- PdK$_{2}$H$_{6}$ in No. 225: HSE calculated minimum direct energy gap 4.50 eV
- Rh$_{4}$CaBa in No. 216: GGA-PBE E$_{form}$ -0.2 eV/atom
- system with formula SiH$_{2}$I(CN): Quantum ESPRESSO (B86bPBE-XDM) lattice binding energy 69.7 kJ mol⁻¹, molar vol. 64.9 cm³/mol
- Bi$_{2}$YO$_{4}$Br in No. 123: r2SCAN+rVV10 E$_{form}$ -2.2 eV/atom
- Pt/Pd(111) slab with an applied strain of −1%: VASP (RPBE) lowest ΔE for place exchange with the second layer 0.02 eV, OH adsorption energy minus the scaling prediction 0.31 eV, overpotential for oxygen electroreduction 0.550 V, electrode potential for dissolution 1.18 V
- MgN$_{2}$H$_{4}$ in No. 122: r2SCAN+rVV10 average volume per atom 10 A^3/atom; vs experimental value: MgN2H4 (I41/acd): volume = 9.67 Å³/atom (diffraction)
- In$_{2}$BaTe$_{4}$ in No. 66, (011) slab: r2SCAN+rVV10 valence band maximum below the vacuum level 5.8 eV
- Y$_{3}$AsO$_{6}$ in No. 2: r2SCAN+rVV10 calculated minimum direct energy gap 4.21 eV
- SiO$_{2}$ molecular sieve with the ATO structure at 4 bar and 315 K, 10% CF4 in N2, emptied to 0.02 bar: our DFT code (r2SCAN-D4) working capacity (WC) 0.539 mmol/g
- cubic lithium sulfide, (111) slab: r2SCAN+rVV10 surface energy γ 0.5 J/m²
- TaIr in Pmma, (100) surface: PET-MAD, on a structure that it relaxed and DFT didn't C adsorption energy from a machine-learned potential (structure relaxed with the same potential) 1.54 eV, O adsorption energy from a machine-learned potential (structure relaxed with the same potential) -1.96 eV, E$_{ads}$(C) − E$_{ads}$(O) (MLIP relaxation and energies) 3.50 eV
- Nb2CCl2 in R-3m: rev-vdW-DF2 average volume per atom 17 A^3/atom